SevenNet-l3i5 (machine-learned potential) gives MgAl2SiO6 in R3 a bulk modulus of 214 GPa. DFT-r2SCAN predicts that Cr2Fe2PtNi3 in I4mm (remark: doubtful: it relaxed to a cell whose proportions differ from the given one's by over 8%) has a bulk modulus of 179 GPa. rev-vdW-DF2 gives stannous selenide in P6_3/mmc a bulk modulus of 46 GPa. In experiments on SnSe (GeS-type orthorhombic (Phase I), Pnma), the bulk modulus is 39.8 GPa (powder, 300 K, EOS fit to synchrotron XRD P-V data). EAM (force field) predicts that Pt4PdFe7 in P-1 has a bulk modulus of 190 GPa. DFT-PBEsol gives ordered EuS0.5Te0.5 in Pmc2_1 a bulk modulus of 40 GPa. PET-OMat-S (machine-learned potential) gives AuSnBi in Cm (remark: doubtful) a bulk modulus of 71 GPa. DFT-r2SCAN gives Ba2GeTe3 in P-3m1 (on the lattice of Ba2SnTe3) a bulk modulus of 28 GPa. DFT-PBEsol gives NaSbSe2 in R-3m a bulk modulus of 39 GPa. DFT-r2SCAN gives Pt2ZnSi2 in C2/m a bulk modulus of 160 GPa. DFT-PBEsol gives ZrPdSi3 in P2/m a bulk modulus of 146 GPa. DFT-HSE06 predicts that Y2Sc2BiS3 in Cmmm has a bulk modulus of 88 GPa. DFT (LDA) predicts that Fe4PtPdNi2 in Cmmm has a bulk modulus of 236 GPa. DFT-PBEsol predicts that CdLa2MnO6 in R-3 has a bulk modulus of 146 GPa. SevenNet-0 (machine-learned potential) predicts that SrPbF6 in R-3 has a bulk modulus of 25 GPa. SevenNet-l3i5 (machine-learned potential) predicts that HfNi6Sb in P4/mmm has a bulk modulus of 189 GPa. DFT-PBEsol gives Li2NbVTe4 in P-6m2 a bulk modulus of 55 GPa. PET-OMat-S (machine-learned potential) gives Sc4Ru3Pd in Cmmm a bulk modulus of 132 GPa. rVV10 predicts that SnTe3 in P4/nmm (started as P4/nmm) has a bulk modulus of 43 GPa. PET-OMat-S (machine-learned potential) gives Fe7Pt2Pd5 in P4/mmm a bulk modulus of 152 GPa. SevenNet-l3i5 (machine-learned potential) predicts that Cu3AuLi6 in C2 has a bulk modulus of 42 GPa. DFT-PBEsol gives MgCd2Zn2O5 in I-4m2 a bulk modulus of 123 GPa. DFT-r2SCAN gives MnFe8Co3Pd4 in P4mm a bulk modulus of 174 GPa. PET-OMat-S (machine-learned potential) predicts that SrAg2GeSi in I4mm has a bulk modulus of 63 GPa. DFT-PBEsol predicts that Ca4Fe4P4CN3 in I4mm has a bulk modulus of 140 GPa. PET-OMat-S (machine-learned potential) predicts that TaRuCoAl9 in R3 has a bulk modulus of 118 GPa. DFT-r2SCAN gives Ca4RhAg3 in R-3m a bulk modulus of 47 GPa. MACE-MPA-0 (machine-learned potential) predicts that Sr4MgSe5 in I4/mmm has a bulk modulus of 45 GPa. MACE-MPA-0 (machine-learned potential) predicts that B4N2PAs in Cm has a bulk modulus of 198 GPa. MACE-MPA-0 (machine-learned potential) gives CoAu2Cu3Sn6 in P3m1 a bulk modulus of 79 GPa. PET-MAD-S 1.6 (machine-learned potential) gives Ga7AlP2Sb6 in R3m a bulk modulus of 55 GPa. DFT-HSE06 gives Sc2Pt9Ga in P4/mmm a bulk modulus of 226 GPa. SevenNet-0 (machine-learned potential) predicts that SrNiPdGe in P-6m2 has a bulk modulus of 64 GPa.